DFT results

the Boltzmann equation for a metal (on r2SCAN's electron-phonon coupling, with PBEsol's spin-orbit correction) gives K2Ba6Pt3 (space group P-3m1, trigonal) (spin-orbit: if heavy) a ρph(300 K) of 26.40 μΩ·cm, a minimum over directions of the phonon-limited resistivity ρ at room temperature (r2SCAN, with SOC correction if any) of 22.13 μΩ·cm, a resistivity anisotropy ρ_max/ρ_min (r2SCAN, with any spin-orbit correction) of 1.94, an electron MFP at room temperature (r²SCAN, incl. SOC correction if any) of 15.9 nm, an electron Drude lifetime τD at room temperature from r2SCAN, with spin–orbit correction if any of 30.1 fs and a line resistivity at 8 nm linewidth and 300 K (square cross-section, r2SCAN with any spin-orbit coupling correction) of 53.9 μΩ·cm.
HSE06 gives TlPbCuSiO4 (space group P2_1/c, monoclinic) (temperature: 300) a lattice thermal conductivity along the most conductive direction at room temperature from the Boltzmann transport equation with HSE06 of 0.71 W/m-K, a direction-averaged LTC in the isotopically pure limit at room temperature (phonon BTE at the HSE06 level) of 0.50 W/m-K, a four-phonon scattering fraction for heat-carrying phonons at room temperature (BTE, HSE06) of 28.2 %, a phonon mean free path at 50% cumulative lattice thermal conductivity at room temperature (BTE, HSE06) of 8.2 nm, a κ_lat (a axis, 300 K, HSE06 BTE) of 0.57 W/m-K and a κL along b at room temperature (BTE, HSE06) of 0.49 W/m-K.
r2SCAN gives MnInAlS4 (space group I-4, tetragonal) a mass per unit volume of 3.32 g cm⁻³, a signed distance to the hull of all other phases (positive above) of 25 meV/atom and a cohesive energy of the solid of 4.04 eV/atom.
r2SCAN with spin-orbit coupling predicts that cubic antiperovskite Ca3GeO (space group Pm-3m) (temperature: 300, doping: 18) has an electron conductivity effective mass at n = 10¹⁸ cm⁻³ and 300 K of 0.12 mₑ, a maximum n-type power factor at room temperature (τ = 10 fs) of 4.5 μW/(cm K²), a best-axis power factor S²σ at optimal electron doping at room temperature for a relaxation time of 10 fs of 4.5 μW/(cm K²), an inertial effective mass at room temperature for hole doping of 10¹⁸ cm⁻³ of 0.12 mₑ, a p-type power factor maximised over carrier concentration at room temperature for a 10 fs scattering time of 3.9 μW/(cm K²) and a best-axis power factor S²σ at optimal hole doping at room temperature for a relaxation time of 10 fs of 3.9 μW/(cm K²).
HSEsol predicts that IrAlSi6 (space group R-3, rhombohedral) has a theoretical electronic band gap of 0.84 eV.
r2SCAN+rVV10 predicts that TlSbSe2 (space group C2/c) has a formation energy of -0.37 eV/atom.
r2SCAN+rVV10 predicts that Rb2BeSnTe4 (space group Fddd, orthorhombic) has a mass per unit volume of 4.37 g cm⁻³, a signed distance to the hull of all other phases (positive above) of 80 meV/atom and a cohesive energy of the solid of 3.03 eV/atom.
r2SCAN+rVV10 predicts that Ba4ZnGaN4 (space group I4_1/amd, tetragonal) has a net magnetization of 0.00 μB per atom.
r2SCANh gives Ca4GeTe5 (space group R-3m, rhombohedral) a theoretical minimum direct band gap of 2.34 eV, a theoretical band gap including spin-orbit coupling of 2.11 eV, a mass per unit volume of 4.60 g cm⁻³ and a signed distance to the hull of all other phases (positive above) of 49 meV/atom.
r2SCAN gives La2Zn3Ga6 (space group P-62m, hexagonal) a V/N of 19.8 Å3/atom.
the Bethe-Salpeter equation (on r2SCAN's bands) gives BaTiTeO6 (space group Pmc2_1, orthorhombic) a BSE binding energy of the lowest singlet exciton of 0.569 eV, an E(first bright exciton) − E(S1) of 391 meV, a splitting between the lowest singlet and the first non-dark singlet of 30 meV, a total oscillator strength density of the lowest-lying bright exciton of 0.77 per nm³, an oscillator strength f of the lowest-energy bright exciton, maximized over light polarization of 2.3 per nm³ and a singlet–triplet energy gap ΔEST of 27.2 meV.
r2SCAN+rVV10 gives LuScTe2 (space group P-3m1, trigonal) a formation energy of -1.34 eV/atom.
r2SCAN+rVV10 predicts that Y2BiTe4 (space group Imma, orthorhombic) has a formation energy of -1.15 eV/atom.
r2SCAN+rVV10 predicts that Cd2ZnAs6 (space group F222, orthorhombic) has a V/N of 23.6 Å3/atom.
Boltzmann equation in r2SCAN+rVV10 gives sphalerite-type cadmium selenide (temperature: 300) an average lattice thermal conductivity at room temperature (r2SCAN+rVV10) of 7 W/m-K, a smallest eigenvalue of the κL tensor at room temperature (r2SCAN-BTE) of 7.03 W/m-K, a κL,max/κL,min at room temperature (r2SCAN, BTE) of 1.00, a mean relative phonon linewidth at room temperature (BTE, r2SCAN) of 2.58 % and a ratio of coherence conductivity κc to total lattice thermal conductivity κL at room temperature (BTE with the r2SCAN functional) of 1.76 %. Experiment gives CdSe (P63mc) a thermal conductivity of 4.53 W/(m K) (295 K).
r2SCAN gives ReGe2 (space group C2/m, monoclinic) a D(EF) of 0.38 per eV per atom.
r2SCAN predicts that BaTaO3 (space group Pm-3m, cubic) has a V/N of 13.7 Å3/atom.
r2SCAN gives the (352) surface of NiPtS2 (space group P42/m) (no spin) a specific surface energy of 1.01 J/m2.
r2SCAN predicts that Sc5As4Se (space group Immm, orthorhombic) has a G of 63 GPa and a Young modulus of 154 GPa.
r2SCAN0 predicts that Cs2KBa2W2O8(AsO4) (space group P-1) has a formation energy of -2.44 eV/atom.
HSE06 gives NaCa2Mg2V3O12 (space group I4_1/acd, tetragonal) a net magnetization of 0.00 μB per atom.
Boltzmann equation in PET-MAD, on a structure that the potential relaxed and DFT didn't gives BaCu6O4 (space group Pbcn) (temperature: 300) a MLIP-BTE fraction of phonon thermal conductivity arising from intermode tunneling at room temperature of 34.48 %, a τ_4ph⁻¹/τ_tot⁻¹ for heat-carrying phonons at room temperature (machine-learned potential, Boltzmann equation) of 13.6 %, a MLIP-BTE mean free path Λ50 at 50% thermal conductivity accumulation at room temperature of 6.7 nm, a κph(300 K) along a from Boltzmann transport with a machine-learned force field of 0.91 W/m-K, a lattice thermal conductivity κb at room temperature from BTE calculations with an ML potential of 0.91 W/m-K and a c-axis phonon thermal conductivity κph at room temperature (Boltzmann transport equation, MLFF) of 1.23 W/m-K.
r2SCAN+rVV10 predicts that Sm3Ni6Sb5 (space group P-6, hexagonal) (remark: 4f moments left out) has a net magnetization of 0.00 μB per atom.
r2SCAN gives Ba6WO6F6 (space group R-3, rhombohedral) a V/N of 18.9 Å3/atom.
r2SCAN+U gives Mn3Au4O8 (space group P41212) a bulk elastic modulus of 115 GPa.
r2SCAN+rVV10 predicts that CaPb4Se5 (space group I4/mmm, tetragonal) has a V/N of 28.4 Å3/atom.
r2SCAN+rVV10 predicts that PbSnPoTe (space group R3m, rhombohedral) has a bulk elastic modulus of 36 GPa.
HSE06 gives Al3AsS6 (space group P6_3, hexagonal) a theoretical electronic band gap of 3.49 eV.
r2SCAN with the coupling to phonons predicts that Ni3Be5 (space group Im-3m, cubic) (spin-orbit: if heavy) has a Sommerfeld coefficient γ (r2SCAN, SOC-corrected where applicable) of 9.95 mJ/(mol K²).
PBEsol predicts that LiAuGe (space group P6_3/mmc, hexagonal) has a bulk elastic modulus of 79 GPa.
DD-r2SCANH with spin-orbit coupling predicts that Li2LaAlSe4 (space group I-42m) has a theoretical electronic band gap of 2.95 eV.
r2SCAN predicts that Fe8Co3Pt (101) (space group I4/mmm, tetragonal) has a specific surface energy of 2.62 J/m2.